Cr$_2$VGe$_2$ in Pbcm, #57 was studied in r2SCAN, where its K$_0$ equals 82 GPa.
Within HSE06, NaAsS$_2$ in P2$_1$/c, #14 is found to have a computed min. direct gap of 2.13 eV. As measured, NaAsS2 (P21/c) has a band gap of 2.23 eV.
Within r2SCAN, AlH3 in Fd-3m is found to have a formation enthalpy of -0.06 eV per atom. In the lab, it shows a formation enthalpy of -8.001 kJ/mol (powder, DSC).
TlCs$_2$Cl$_3$ in P-3m1, #164 was studied in HSE06, where its computed band gap E$_g$ equals 5.08 eV.